r²SCAN+D4 gives tetragonal ordered NaBeAs$_{0.25}$P$_{0.75}$ (No. 107) (P = 6 GPa) a calculated bandgap of 1.90 eV.
HSE06 hybrid DFT gives hexagonal intermetallic Ni$_2$CuSn (No. 194) a density of states N(E) averaged over approximately E$_F$ ± 0.2 eV of 0.397 states/eV per atom.
r2SCAN meta-GGA gives rhombohedral ordered Cd$_{0.5}$Zn$_{0.5}$Al$_{0.5}$In$_{1.5}$O$_4$ (No. 160) a V/N of 12.5 Å^3/atom.
r²SCAN+SOC predicts that tetragonal intermetallic Ti$_4$MoPd$_3$ (No. 123) has a density of states N(E) averaged over approximately E$_F$ ± 0.2 eV of 1.102 states/eV per atom.
HISS predicts that tetragonal intermetallic NbW$_3$ (No. 123) has a Debye temperature (elastic) of 368.9 K.
HSE06 hybrid DFT gives rhombohedral Sn$_2$C$_3$Si$_3$ (No. 160) a density of states N(E) averaged over approximately E$_F$ ± 0.2 eV of 0.193 states/eV per atom.
HSE06 hybrid DFT gives monoclinic intermetallic PdAuZn (No. 8) (remark: without LO-TO splitting) a highest phonon wavenumber at q = 0 (without LO–TO splitting) of 188 cm^-1.
DFT (PBEsol) gives NaFeS3 (R-3) (+2% biaxial strain in the (0001) plane, other dimensions held) a lowest Γ-point phonon frequency excluding acoustic modes (imaginary reported as negative) of 55.41 cm^-1.
PET-OMat-S (machine-learned potential) gives orthorhombic CaLa$_2$AuAl$_3$Ge$_2$ (No. 38) a bulk elastic modulus of 66 GPa.
r2SCAN meta-GGA gives Sn5SSe3Te (R3m) a lowest Γ-point phonon frequency excluding acoustic modes (imaginary reported as negative) of 30.30 cm^-1.
rev-vdW-DF2 gives 2H-tin(IV) sulfide (under biaxial strain of -4.5% in the (0001) plane, other dimensions fixed) a strain energy of 50.99 meV per atom and an average in-plane stress (tensile positive) of -8.600 GPa.
In experiments on PbO2 (P42/mnm), the volume is 13.88 Å³/atom (diffraction). DFT (PBEsol) gives PbO2 (Pnma) a V/N of 13.4 Å^3/atom.
MACE-MPA-0 (machine-learned potential) gives trigonal ordered Hf$_{1.5}$Zr$_{0.5}$SnC (No. 156) a bulk elastic modulus of 166 GPa.
r2SCAN meta-GGA gives orthorhombic Si$_2$CN$_4$ (No. 41) (remark: without LO-TO splitting) a highest phonon wavenumber at q = 0 (without LO–TO splitting) of 2336 cm^-1.
DFT (PBEsol) predicts that HfNiCuAl (F-43m) has an elastic stiffness c44 of 72.19 GPa, a VRH Poisson's ratio of 0.346, a longitudinal sound speed in the polycrystalline material of 4.923 km s⁻¹, a shear sound speed (polycrystalline) of 2.387 km s⁻¹ and a Debye temperature (elastic) of 331.2 K.
PET-MAD-S 1.6 (machine-learned potential) predicts that trigonal Hg$_2$ZnSSe$_2$ (No. 156) has a V/N of 26.1 Å^3/atom.
HSE06 hybrid DFT predicts that HfZrO4 (Pc) (-1% biaxial strain in the (001) plane) has a calculated bandgap of 5.66 eV.
PET-OMat-S (machine-learned potential) predicts that tetragonal ordered In$_{0.4}$Ga$_{0.4}$Al$_{0.2}$As (No. 119) (-0.8% equibiaxial strain in (001)) (remark: without LO-TO splitting) has a highest phonon wavenumber at q = 0 (without LO–TO splitting) of 352 cm^-1.
DFT (PBEsol) predicts that orthorhombic intermetallic VAg (No. 51) has a VRH Poisson's ratio of 0.376, a longitudinal sound speed in the polycrystalline material of 4.973 km s⁻¹, a shear sound speed (polycrystalline) of 2.220 km s⁻¹ and a Debye temperature (elastic) of 304.0 K.
HSE06+BSE predicts that hexagonal Mg$_5$ZnO$_6$ (magnesium zinc oxide) (No. 187) (-1% equibiaxial strain in (11$\bar{2}$0)) has a lowest direct exciton binding energy of 0.796 eV, a lowest bright exciton energy of 3.835 eV and a refractive index at 589 nm including excitonic effects of 1.767.
PET-MAD-S 1.6 (machine-learned potential) predicts that rhombohedral Y$_2$Ga$_2$Al$_3$As$_7$ (yttrium gallium aluminum arsenide) (No. 160) has a formation energy from the elements of -0.66 eV/atom.
HSE06 hybrid DFT predicts that MgBe2ZnS4 (P-42m) (+2% biaxial strain in the (001) plane) has a V/N of 17.9 Å^3/atom.
DFT (PBEsol) gives AgSn2Br5 (C2/c) a Debye temperature (elastic) of 139.2 K.
HSE06 hybrid DFT predicts that monoclinic intermetallic Ca$_2$La$_4$CoNi$_3$ (No. 8) (+1% equibiaxial strain in (001)) has a V/N of 26.9 Å^3/atom.